Calculated properties

Task: estimate the DFT-HSE06 result for GaTe in R3m.
Answer: theoretical lowest direct bandgap 1.43 eV and bandgap calculated with spin–orbit coupling (SOC) 0.87 eV
Experimentally, GaTe (P63/mmc) has a smallest direct gap of 1.45 eV (film, optical transmission). Experimentally, GaTe (layered, C2/m) has a band gap of 1.66 eV (300 K).

Task: estimate the DFT-r2SCAN result for GdZr6ReO16 in I422.
Answer: formation energy per atom -3.4 eV atom⁻¹

Q: What does DFT-r2SCAN give for the (0001) surface plane of Mo3W2Pd2N3 in P3m1 (slab: large)?
A: The DFT-r2SCAN adsorption energy of atomic hydrogen is -0.46 eV, the DFT-r2SCAN adsorption energy of atomic sulfur is -1.71 eV and the difference in adsorption energies (H minus S) at the r²SCAN level is 1.24 eV.

Q: What does GW (G₀W₀@r2SCAN) give for Ga5Be2P5Se2 in Imm2 (start: r²SCAN)?
A: The theoretical Eg is 2.5 eV.

Q: What does DFT-HSE06 give for BiInLaN in P6_3mc?
A: The mean atomic volume is 26 Å³/atom.

Task: estimate the RPA, on RPBE's structures result for the (111) surface plane of Zn2PtLi in F-43m (remark: relaxed again to a volume 9% larger than its try's).
Answer: adsorption energy ΔE_ads of H at the random-phase approximation (RPA) level -0.19 eV

Q: What does DFT-r2SCAN give for Al3Ti4Si in Pmma?
A: The mean atomic volume is 16 Å³/atom.

Q: What does DFT-r2SCAN give for PbSiC2 in P-4m2?
A: The theoretical lowest direct bandgap is 1.26 eV.